Calculated properties

PBEsol predicts that GaGe in P63/mmc (on the lattice of SnGe) (remark: doubtful: it relaxed to a cell whose proportions differ from the given one's by over 8%) has a density of states within about 0.2 eV of the Fermi level of 0.655 states/eV per atom and a mean Fermi velocity of 7.967 10⁵ m/s.
LDA gives PdPtFe2 in I4/mmm a density of states within about 0.2 eV of the Fermi level of 0.655 states/eV per atom, a mean Fermi velocity of 4.389 10⁵ m/s, a spin polarisation near the Fermi level of -43.81 % and a largest spin moment on one atom of 2.864 μB.
PBEsol gives CuMo in P4/mmm a density of states within about 0.2 eV of the Fermi level of 0.680 states/eV per atom, a mean Fermi velocity of 5.719 10⁵ m/s, a shear modulus (Hill average) of 63.86 GPa, a Young's modulus (Hill average) of 174.9 GPa, a Poisson's ratio (Hill average) of 0.369 and a longitudinal speed of sound in a polycrystal of 5.575 km/s.
PBEsol predicts that Li2RhIn in F-43m has a density of states within about 0.2 eV of the Fermi level of 0.354 states/eV per atom, a mean Fermi velocity of 7.599 10⁵ m/s, a Drude plasma energy (mean over directions) of 6.127 eV and a resistivity times mean free path, ρλ (mean over directions) of 10.52 10⁻¹⁶ Ω m².
PBEsol gives ReMoS6 in P4/m (P = 2 GPa) a density of states within about 0.2 eV of the Fermi level of 0.355 states/eV per atom.
LDA predicts that Cu3AgCo4 in I4/mmm (uniaxial strain ε = +2.4% along [001]) has a density of states within about 0.2 eV of the Fermi level of 1.032 states/eV per atom, a spin polarisation near the Fermi level of -72.12 % and a largest spin moment on one atom of 1.765 μB.
PBE gives NbP in P-6m2 a density of states within about 0.2 eV of the Fermi level of 0.277 states/eV per atom and a mean Fermi velocity of 3.014 10⁵ m/s.
LDA predicts that PbHgSc4 in P-6m2 has a density of states within about 0.2 eV of the Fermi level of 1.423 states/eV per atom.
PBEsol predicts that GaInPSb in R3m has a density of states within about 0.2 eV of the Fermi level of 0.151 states/eV per atom and a mean Fermi velocity of 3.884 10⁵ m/s.
TPSS predicts that FeNi in P-6m2 (shear strain of +1.5% between the [1-100] and [0001] directions) has a density of states within about 0.2 eV of the Fermi level of 0.831 states/eV per atom, a mean Fermi velocity of 3.403 10⁵ m/s, a spin polarisation near the Fermi level of -55.22 % and a largest spin moment on one atom of 2.456 μB. Measurements on unstrained Fe0.5Ni0.5 (alloy, Fm-3m) find an ordered moment of 2.6 μB (for Fe, neutron diffraction and magnetometry).
LDA predicts that Mn2CaGe2 in I4/mmm has a density of states within about 0.2 eV of the Fermi level of 0.632 states/eV per atom, a spin polarisation near the Fermi level of -18.62 % and a largest spin moment on one atom of 1.871 μB. In the lab, it shows an ordered moment of 2.7 μB (for Mn, roughly, at 2 K, by neutron diffraction).
PBE predicts that Pd4GeSi in P-6m2 has a density of states within about 0.2 eV of the Fermi level of 0.509 states/eV per atom.
PBEsol predicts that VAu4O4 in I-4 (at the lattice parameters of Ag4VO4) has a density of states within about 0.2 eV of the Fermi level of 0.401 states/eV per atom.
LDA predicts that Al2NiRh in P4/mmm has a density of states within about 0.2 eV of the Fermi level of 0.427 states/eV per atom and a mean Fermi velocity of 4.763 10⁵ m/s.
PBE predicts that GeSiCSn in Pmm2 (P = 4.5 GPa) has a density of states within about 0.2 eV of the Fermi level of 0.247 states/eV per atom and a mean Fermi velocity of 8.656 10⁵ m/s.
PBE predicts that NbHf2N2 in R3m (remark: doubtful: the average over energy may be far from the value at the Fermi level itself, and can even change the other way) has a density of states within about 0.2 eV of the Fermi level of 0.373 states/eV per atom.
PBEsol predicts that HgMgS2 in P4/mmm has a density of states within about 0.2 eV of the Fermi level of 0.221 states/eV per atom and a mean Fermi velocity of 5.733 10⁵ m/s.
PBEsol predicts that Rh in Fm-3m has a density of states within about 0.2 eV of the Fermi level of 1.292 states/eV per atom, a mean Fermi velocity of 6.161 10⁵ m/s, a shear modulus (Hill average) of 175.9 GPa, a Young's modulus (Hill average) of 440.9 GPa, an elastic constant C11 of 473.4 GPa and an elastic constant C12 of 209.6 GPa. As measured, Rh (Fm-3m) has a shear modulus of 154.2 GPa (single crystal, Voigt average of elastic constants measured at room temperature), a Young's modulus of 379 GPa (fcc), a C11 of 413 GPa (single crystal) and a C12 of 193.5 GPa (single crystal, 300 K).
r²SCAN predicts that Al2Cu in I4/mmm (+2.4% biaxial (001) strain at constant perpendicular cell length) has a density of states within about 0.2 eV of the Fermi level of 0.346 states/eV per atom, a mean Fermi velocity of 11.68 10⁵ m/s, an energy relative to the unstrained cell of 12.22 meV/atom and a mean in-plane stress, positive in tension of 5.651 GPa.
MS2 predicts that NbTaC2 in R-3m has a density of states within about 0.2 eV of the Fermi level of 0.318 states/eV per atom and a mean Fermi velocity of 7.835 10⁵ m/s.
PBE+D3(BJ) gives Bi2In2Cu in I4mm a density of states within about 0.2 eV of the Fermi level of 0.506 states/eV per atom.
PBE gives RuPbO3 in Pm-3m (at the lattice parameters of BaRuO3) a density of states within about 0.2 eV of the Fermi level of 0.498 states/eV per atom, a spin polarisation near the Fermi level of -10.99 % and a largest spin moment on one atom of 1.185 μB.
PBEsol gives VMnNi6 in Pmm2 (+1.5% shear strain between [010] and [100]) a density of states within about 0.2 eV of the Fermi level of 0.856 states/eV per atom, a spin polarisation near the Fermi level of 6.49 %, a largest spin moment on one atom of 2.865 μB, an energy relative to the unstrained cell of 0.540 meV/atom and a shear stress of 1.067 GPa.
AM05 predicts that NiPd3Ge2Si2 in Pm has a density of states within about 0.2 eV of the Fermi level of 0.304 states/eV per atom.